{"formula": "Cu2Se8Sn3Tl2", "sg": "#12", "case": "temperature: 300", "xc": "Boltzmann equation in PET-MAD, on a structure that the potential relaxed and DFT didn't", "relative coherence contribution to the lattice thermal conductivity at 300 K (BTE, machine-learned potential) [%]": 20, "MLIP-BTE ratio of four-phonon to total scattering for heat-conducting modes at T = 300 K [%]": 12, "Λ at κ_cum/κ_L = 0.5 (MLP-based phonon BTE, 300 K) [nm]": 7.4}
{"formula": "CuInPd2", "sg": "#139", "xc": "PBEsol", "volumetric mass density [g cm⁻³]": 10.87, "N(E_F) [per eV per atom]": 0.25}
{"formula": "MgO6Sb2", "sg": "#162", "xc": "HSE06", "volume [Å3/atom]": 11.7, "measured": "MgO6Sb2 (P42/mnm): volume = 10.97 Å³/atom (diffraction)"}
{"formula": "ZrBr4", "sg": "P2/c", "xc": "DD-r2SCANH with spin-orbit coupling", "smallest vertical gap relative to the band gap E_g, both from DD-r2SCANH [eV]": 0.06}
{"formula": "LiCrS2", "sg": "I41/amd", "xc": "r2SCAN+rVV10", "conduction-band density of states effective mass [m₀]": 0.97, "electron effective mass in the lightest direction [m₀]": 0.27, "maximum directional electron effective mass [m₀]": 15.7, "energy of the next band above the CBM at the same k-point, relative to the CBM [eV]": 0.31, "hole DOS mass [m₀]": 1.91, "lowest hole effective mass in any crystal direction [m₀]": 0.63}
{"formula": "InHfF7", "sg": "Amm2", "xc": "r2SCAN", "total magnetic moment per atom [μB/atom]": 0.00}
{"formula": "Cu2Ge4Se7Si", "sg": "#44", "xc": "r2SCAN", "volume [Å3/atom]": 23.1}
{"formula": "Br6Cu2Zr", "sg": "#148", "xc": "r2SCAN+rVV10", "total magnetic moment per atom [μB/atom]": 0.00}